Calculated properties

Formula & Symmetry & Theory & Remark & V/N [Å³ per atom] & expt. \\
\hline
InGaScAlO6 & Cm & revPBE & - & 12.5 & - \\
ordered Hf0.75Ti0.25S2 & P2/m & r²SCAN+D3(BJ) & - & 21.4 & - \\
ordered GaTe0.25Se0.5S0.25 & Cm & LDA & - & 24.1 & - \\
ordered PdGe0.5Si0.5 & Pmn21 & PBEsol & - & 15.2 & - \\
BiSb3Se3Te3 & Cm & r²SCAN+D3(BJ) & - & 30.4 & - \\
InAlO3 & R3c & LDA & - & 10.0 & - \\
alpha-platinum(IV) oxide & P-3m1 & rev-vdW-DF2 & - & 11.7 & - \\
Sc2YN3 & I4/mmm & PET-OMat-S (machine-learned potential) & - & 12.7 & - \\
ordered Ge0.75Sn0.25 & Cm & LDA & - & 25.0 & - \\
Ga3PN2 & P-1 & r²SCAN & - & 14.3 & - \\
InGa2As3 & Cm & LDA & - & 24.3 & - \\
BiSbS3 & Cm & PBE+D3(BJ) & - & 24.2 & - \\
gallium(II) sulfide & R-3m & rev-vdW-DF2 & - & 21.8 & GaS (P63/mmc): volume = 21.57 Å³/atom (diffraction) \\
FeB-type zirconium monogermanide & - & PBE & - & 19.0 & - \\
ordered Cd0.5Hg0.5Te & P3m1 & AM05 & - & 35.1 & - \\
aluminum antimonide & F-43m & PET-OMat-S (machine-learned potential) & - & 30.2 & volume = 28.86 Å³/atom (diffraction) \\
orthorhombic yttrium chromite & - & MACE-MPA-0 (machine-learned potential) & not the ground state & 11.5 & - \\
TaWMo2S5Se3 & Pm & PBE+D3(BJ) & - & 18.6 & - \\
VNbO5 & Pmc21 & MACE-MPA-0+D3(BJ) (machine-learned potential) & doubtful: it relaxed to a cell whose proportions differ from the given one's by over 8% & 15.6 & - \\
LiLaBi2 & P4/nmm & PET-OMat-S (machine-learned potential) & - & 28.8 & - \\
Mg5ZnO6 & P31m & PBE & - & 12.2 & - \\
MgCdZnS2O & Cmc21 & SevenNet-l3i5 (machine-learned potential) & - & 19.1 & - \\
ordered In0.25Al0.75As & Cc & PBEsol & - & 24.1 & - \\
Cs2TeBr3Cl3 & Fmm2 & PET-OMAD-S (machine-learned potential) & - & 33.9 & - \\